{"compound": "tetragonal NbRh2Cu", "space_group": "P4/mmm", "method": "WC", "calculated E_gap [eV]": 0.00}
{"compound": "wurtzite MgTe", "space_group": "P63mc", "method": "HSE06 hybrid DFT", "calculated E_gap [eV]": 3.31, "observed": "band gap 3.49 eV (β, wurtzite, direct)"}
{"compound": "rhombohedral Nb2V3Al", "space_group": "R-3m", "method": "HISS", "calculated E_gap [eV]": 0.00}
{"compound": "orthorhombic ordered SrZn0.5Hg1.5Al2", "space_group": "Amm2", "method": "r2SCAN meta-GGA", "calculated E_gap [eV]": 0.00}
{"compound": "monoclinic CuBi2ReO6", "space_group": "C2/m", "method": "r2SCAN meta-GGA", "calculated E_gap [eV]": 0.31}
{"compound": "tetragonal Ni2PdSi2", "space_group": "P4/mbm", "method": "HSE06 hybrid DFT", "calculated E_gap [eV]": 0.00}
{"compound": "ottemannite (ditin trisulfide)", "space_group": "Pnma", "system": "under uniaxial strain of +1.5% in the [010] direction, other dimensions fixed", "method": "HSE06 hybrid DFT", "calculated E_gap [eV]": 1.56, "observed": "unstrained Sn2S3 (Pnma): band gap 1.1 eV"}
{"compound": "monoclinic ZrNbTi2Si4", "space_group": "Pm", "method": "r2SCAN meta-GGA", "calculated E_gap [eV]": 0.00}
{"compound": "rhombohedral tellurium(VI) oxide (TeO3)", "space_group": "R-3c", "system": "ε_[0001] = +3%, uniaxial", "method": "M06-SX", "calculated E_gap [eV]": 3.14, "observed": "unstrained TeO3 (R-3c): band gap 3.1 eV (reanalysis of a published diffuse reflectance spectrum)"}
{"compound": "SbNS2F6", "space_group": "C2/m", "system": "at 3 GPa", "method": "HSE06+D3(BJ)", "calculated E_gap [eV]": 3.31}
{"compound": "tetragonal HfTeH2", "space_group": "I4mm", "method": "HSE06 hybrid DFT", "calculated E_gap [eV]": 1.03}
{"compound": "rhombohedral Sr2ScBiO6", "space_group": "R-3", "method": "HSE06 hybrid DFT", "calculated E_gap [eV]": 3.95}
{"compound": "tetragonal Au2CuSbSe4", "space_group": "I-42m", "system": "at 2 gigapascals", "method": "DFT (PBEsol)", "calculated E_gap [eV]": 0.00}
{"compound": "Sn2PtS6", "space_group": "P-3m1", "system": "on the lattice of Sn2PtSe6", "method": "rVV10", "calculated E_gap [eV]": 0.36}
{"compound": "Mg2BN2Br", "space_group": "C2/c", "system": "at 2 GPa", "method": "HSE06 hybrid DFT", "calculated E_gap [eV]": 4.72}
{"compound": "ZrVI6", "space_group": "P-31m", "method": "DFT-LDA", "remark": "not the ground state", "calculated E_gap [eV]": 0.00}